Al4Fe2Be5 (C2/m)
functional: DFT-PBE
DOS within ~0.4 eV of EF: 0.380 states/eV per atom

Cu5Lu (I-4m2), with -2% equibiaxial strain applied parallel to (001)
functional: DFT-PBEsol
length of lattice vector a: 4.776 Å
c-axis lattice parameter: 6.998 Å

LaC2, (110) film, thickness ~14 Å, Sr replacing the outermost La atoms
functional: DFT-r2SCAN
computed energy band gap: 0.00 eV

PdTe2, (10-10) film, thickness ~11 Å, Cl replacing the outermost Te atoms
functional: DFT-PBE
computed energy band gap: 0.00 eV

Si5CGe4 (Imm2), (100) surface, 5.6 Å film
functional: PET-OMat-S (machine-learned potential)
E_surf: 0.96 J m⁻²

Cu2CoTi (Pmmm), (110) surface plane, 4.3 Å slab
functional: DFT (LDA)
DOS spin polarization near EF: -23.78 %

delta-WN (P-6m2), (11-20) surface, 5.7 Å film
functional: DFT-r2SCAN
mean distance to the closest neighbouring atom: 2.106 Å
film thickness t from the outermost nuclear positions: 4.128 Å
minimum nearest-neighbour distance: 2.088 Å

Th3Ge2 (P4/mbm), (101) surface, 5.5 Å film
functional: PET-OMat-S (machine-learned potential)
E_surf: 1.34 J m⁻²

ordered Sn0.5Ge0.5SSe (Pm), sheet, layer count 1
functional: revPBE+D3(BJ)
computed energy band gap: 0.44 eV

Janus SnSSe (P3m1), sheet, layer count 1
functional: HSE06@PBE
computed direct band gap: 2.098 eV

2H-WSSe, sheet, layer count 1
functional: AM05
remark: doubtful
E_vac − E_CBM: 3.92 eV

brownmillerite In2Sr2O5, P atom occupying an O lattice site (P_O) (site 3 of 3), P doping level: 10%
functional: PBE+D3(BJ)
computed gap between the highest occupied and lowest unoccupied levels: 0.111 eV

MoSeTe, sheet
functional: HSE06@PBE
remark: doubtful
E_vac − E_CBM: 3.18 eV

beta-NaFeO2-type ZnGeN2
functional: revPBE+D3(BJ)
remark: doubtful: it includes the strain energy of another functional's geometry
formation energy: -0.25 eV/atom

SnInMg2 (Cmmm)
functional: PET-OMat-S (machine-learned potential)
atomic volume: 23.8 Å^3/atom

AlRe2B2 (Cmmm), (110) surface plane, 8.8 Å slab
functional: DFT (LDA)
mean distance to the closest neighbouring atom: 2.074 Å
film thickness t from the outermost nuclear positions: 7.548 Å
minimum nearest-neighbour distance: 1.771 Å

ordered Hf0.5Zr0.5S0.5Se1.5 (P3m1), neutral Zr on the Se site (Zr_Se) (site 2 of 3), supercell size: 24 atoms
functional: DFT (LDA)
remark: doubtful
cell spin magnetic moment: 0.000 μ_B
max. atomic spin moment ms: 0.000 μ_B

AlAgAu (R3m), (11-20) surface plane, 4.4 Å slab
functional: DFT-PBEsol
DOS within ~0.2 eV of EF: 0.523 states/eV per atom

ordered Co3NiSi0.5Ge1.5 (Pm)
functional: DFT-PBEsol
formation energy: -0.32 eV/atom

ordered SrHf0.5Zr0.5O3 (P4/mbm)
functional: DFT-PBEsol
computed energy band gap: 3.85 eV

ordered Zr0.5Ti0.5Si (Pmn21), vanadium atom occupying a Ti lattice site, 1 in every 8 substituted
functional: DFT-r2SCAN
DOS within ~0.4 eV of EF: 0.367 states/eV per atom

α-SnSe, sheet, 4 layers thick
functional: HSE06@PBE
computed energy band gap: 1.11 eV
lab value: SnSe (alpha phase monolayer, staggered black-phosphorus type, Pnma): band gap = 2.12 eV (monolayer, film, 4.2 K, scanning tunneling spectroscopy)

L10 NiCu (P4/mmm), (110) surface, 10.5 Å film
functional: DFT-PBEsol
mean distance to the closest neighbouring atom: 2.442 Å
film thickness t from the outermost nuclear positions: 8.736 Å
minimum nearest-neighbour distance: 2.407 Å

ordered Sn0.5Ge0.5 (R-3m), (11-20) surface plane, H-capped slab of thickness 6.4 Å
functional: DFT-PBE
computed direct band gap: 1.254 eV

MgZn4O5 (C2/m)
functional: DFT-r2SCAN
length of lattice vector a: 9.978 Å
unit-cell parameter b: 3.012 Å
c-axis lattice parameter: 7.369 Å
density ρ: 6.304 g/cm^3
mean distance to the closest neighbouring atom: 2.116 Å
interaxial angle β in the conventional cell: 119.5 °

PdZnAl4 (I422), (100) surface, 6.2 Å film
functional: DFT-r2SCAN
computed energy band gap: 0.00 eV

TiCdCu2S4 (I-42m), (100) surface plane, 10.9 Å slab
functional: DFT-PBEsol
E_surf: 0.76 J m⁻²

TaNbC (P3m1), V substituting for Nb, 11.1% V
functional: DFT-PBEsol
DOS within ~0.4 eV of EF: 0.391 states/eV per atom

ordered Zr0.5Hf0.5O2 (I-4m2), neutral Hf vacancy (V_Hf), supercell size: 30 atoms
functional: DFT (LDA)
cell spin magnetic moment: 4 μ_B
max. atomic spin moment ms: 0.630 μ_B

Ga2AlAs3 (Imm2), (100) surface, 10.2 Å film
functional: RPBE
E_vac − E_CBM: 4.09 eV

VBiN2F2 (Cmmm), (010) surface plane, 11.3 Å slab
functional: DFT (LDA)
remark: doubtful: it includes the strain energy of another functional's geometry
E_surf: 0.29 J m⁻²

HfTiN2 (P4/mmm), (110) surface, 8.8 Å film
functional: DFT-PBE
DOS within ~0.2 eV of EF: 0.497 states/eV per atom